Simulation summary

According to SCAN, Ti2W2Ru (I4/mmm) has a calculated bandgap energy of 0.00 eV.
According to DFT (PBEsol), InPtPd2 (P4/mmm) has a calculated bandgap energy of 0.00 eV.
According to hybrid DFT (HSE06), Cu2Al (Fm-3m, cubic) (on the lattice of Au2Al) has a calculated bandgap energy of 0.00 eV.
According to rVV10, Ta2MoSe4Te2 (P3m1, trigonal) has a calculated bandgap energy of 0.00 eV.
According to DFT-LDA, Rb2O (P4_2/mnm, tetragonal) (remark: doubtful: the gap is so narrow that the bands may be crossed or inverted) has a calculated bandgap energy of 0.07 eV.
According to DFT-LDA, θ-Ni2Si (P63/mmc) has a calculated bandgap energy of 0.00 eV. As measured, Ni2Si (Pnma) has a band gap of 0 eV (metallic, no gap).
At the HISS level, Cu2Al3 (I4/mmm, tetragonal) shows a calculated bandgap energy of 0.00 eV.
At the DD-RSH-CAM level, SrCoO6I (P312) shows a calculated bandgap energy of 6.89 eV.
According to DFT (PBEsol), wurtzite GaN (P63mc) (+1% biaxial strain in the (10-10) plane) has a calculated bandgap energy of 1.72 eV. When unstrained GaN (wurtzite, P63mc) is measured, the band gap is 3.4 eV (optical).
At the TM level, HfNbC2 (R3m, rhombohedral) (on the lattice of TiNbC2) shows a calculated bandgap energy of 0.00 eV.
According to vdW-DF3-opt1, Sr2InO3F (P4/nmm, tetragonal) has a calculated bandgap energy of 2.09 eV.
According to r²SCAN+rVV10, HfTeHBr (Cm, monoclinic) has a calculated bandgap energy of 1.77 eV.
At the DD-r²SCANH level, AgCd2GaS4 (I-42m, tetragonal) shows a calculated bandgap energy of 2.54 eV. Measurements on AgCd2GaS4 (orthorhombic, Pmn21) find an optical gap of 2.15 eV (300 K).
According to hybrid DFT (HSE06), ScGe2TaO8 (I-4, tetragonal) has a calculated bandgap energy of 5.21 eV.
At the HLE16 level, Mg2SiTe2Se2 (Fmm2) shows a calculated bandgap energy of 2.63 eV.
According to HSE12s, CaPbF6 (R-3, rhombohedral) has a calculated bandgap energy of 6.34 eV.